(100)-oriented AuO$_2$ surface (space group P4$_2$/mnm); r2SCAN meta-GGA; surface energy σ: 1.12 J/m^2
InAs:Be (47% GaAs, [Be] = 10^19.15 cm⁻³, growth temperature 900 °C, anion share 0.58); HSE (33% exact exchange) with PBEsol spin-orbit shift; acceptor ionization energy: 0.0178 eV
PdBa$_3$O (space group R$\bar{3}$); r2SCAN+rVV10; average volume per atom: 31.9 Å³/atom
Cu2O (space group Pn-3m), (221) surface; r2SCAN+rVV10; surface energy σ: 1.05 J/m^2
Si: silicon with 1 B and 1 H added, and 3 Si removed, structure f76604; our DFT code (PBEsol); energy relative to the initial configuration: 0.53 eV
GaAs with 1×10¹³ cm⁻³ Ge at +0.45% strain; effective-mass theory with HSE06 parameters and dopant level, in ionisation statistics; impurity freeze-out temperature: 35.4 K
InGeSbO$_6$ (space group P312); r2SCAN meta-GGA; calculated E$_{gap}$: 2.42 eV
Al$_4$TbSr (space group R$\bar{3}$m); r2SCAN meta-GGA; formation energy from the elements: -0.42 eV atom⁻¹
TlAlF6 (space group R-3); r2SCAN+rVV10; hole effective mass in the heaviest direction: 3.76 mₑ; splitting between the top two valence bands at the VBM: 0.13 eV; minimum interband spacing to the next-higher band over near-edge electron states: 5.00 eV; minimum VB1–VB2 splitting over states near the VBM: 0.06 eV
(0001)-oriented Re$_3$W$_3$Hf$_2$Y surface (space group P$\bar{3}$m1); r2SCAN meta-GGA; surface energy σ: 2.34 J/m^2
(103)-oriented CdHg$_2$F$_6$ surface (space group I4/mmm); band alignment in G0W0 (on r2SCAN's bands); G0W0 ionization potential: 9.88 eV; one-shot GW electron affinity at the most stable facet: 5.59 eV
AlN: AlN with 1 C, 2 Sc and 1 H added, and 2 Al and 1 N removed, in charge state +1, structure ee4f73; our DFT code (PBEsol); energy relative to the initial configuration: -0.77 eV
Ga$_2$S$_3$ (space group Cmc2$_1$); r2SCAN+rVV10; formation energy from the elements: -0.75 eV atom⁻¹; vs measured: Ga2S3 (Cc): formation enthalpy = -1.065 eV/atom (298 K)
Ni$_4$Sb (space group I4/m); r2SCAN meta-GGA; ρ$_{calc}$: 9.78 g/cc; energy above the lowest-energy combination of other phases: 52 meV per atom; atomization energy per atom: 4.28 eV atom⁻¹; DOS at E$_F$: 0.79 per eV per atom
ordered Zr$_{0.5}$Ti$_{0.5}$Se$_2$ (space group P2/m); optB86b-vdW; average volume per atom: 23.3 Å³/atom; vs measured: volume = 23.13 Å³/atom (diffraction)
(0001)-oriented Ag$_4$Pd$_9$Ba$_4$H$_2$ surface (space group R$\bar{3}$m); r2SCAN meta-GGA; surface energy σ: 0.27 J/m^2
FeAsO$_4$ (space group I$\bar{4}$); r2SCAN+U; maximum local magnetic moment: 3.84 Bohr magnetons; magnetization: 0.00 T; energy advantage of parallel spin alignment over the best alternative arrangement: -11 meV per magnetic atom; vs measured: FeAsO4 (P21/c): ordered moment = 4.01 μB (for Fe, 4.2 K, time-of-flight neutron powder diffraction)
(0001)-oriented Al$_2$MgSe$_4$ surface (space group R$\bar{3}$m); r2SCAN+rVV10; VBM depth below vacuum: 6.71 eV
SiO2: α-quartz with 1 C, 1 Na and 1 O added, in charge state +1, structure b69699; our DFT code (PBEsol); energy relative to the initial configuration: -0.13 eV
rhombohedral AlLaO$_3$; r2SCAN+rVV10; self-trapped hole (STH) binding energy: 0.35 eV; single-particle level of the hole polaron measured from the VBM: 1.25 eV
(01$\bar{1}$2)-oriented AuCoO$_2$ surface (space group R$\bar{3}$m), spin polarisation off; r2SCAN meta-GGA; VBM depth below vacuum: 4.87 eV
CuGaO$_2$ grown in a hydrogen ambient (10^0 bar, 910 °C, anion share 0.7, Cu share 0.5) with Mg at a doping level of 10^18 cm⁻³ and given a post-growth anneal at 600 °C; our DFT code (r2SCAN) (remark: hydrogen from H2 or its compound with the anion, whichever gives it the lower chemical potential; in holes, at the solubility limit); log₁₀(doping limit/cm⁻³): 21.27
Nb4FeP (space group P4/mcc), (100) surface; RPBE; RPBE adsorption energy of H: -0.68 eV
YNaSi$_2$N$_4$ (space group I$\bar{4}$); PBEsol ΔSCF; Stokes shift ΔS for Ce³⁺ ions: 0.14 eV
CdK$_4$As$_2$ (space group R$\bar{3}$m); r2SCAN meta-GGA; formation energy from the elements: -0.55 eV atom⁻¹
Pd(100)|NiO|MgO at +1.45% strain; VASP (PBE+U); E$_{vac}$ − E$_F$: 3.19 eV; E$_{ord}$: 35.3 meV; work of separation (WoS): 0.786 J/m^2
CrB-type VB (space group Cmcm), (111) surface; r2SCAN meta-GGA; surface energy σ: 3.50 J/m^2
Lu$_2$Ba$_3$O$_5$Se (space group P4/mmm); DFT (PBEsol); magnetic moment per atom: 0.00 μB per atom
LaTeCl (space group P4/nmm); r2SCAN meta-GGA; formation energy from the elements: -2.31 eV atom⁻¹
spinel CdAl2S4 (space group Fd-3m), interstitial H; the study of a defect (r2SCAN+rVV10, against HSE06's band edges); ΔE$_f$ of the defect at midgap under optimal growth conditions for its formation: 1.78 eV
La3InC (space group Pm-3m); DFT (PBE); ρ$_{calc}$: 6.25 g/cc; energy above the lowest-energy combination of other phases: -34 meV per atom; atomization energy per atom: 4.90 eV atom⁻¹; DOS at E$_F$: 0.73 per eV per atom
(100)-oriented GaPtThGe$_2$ surface (space group I4mm); r2SCAN+rVV10; work function: 4.07 eV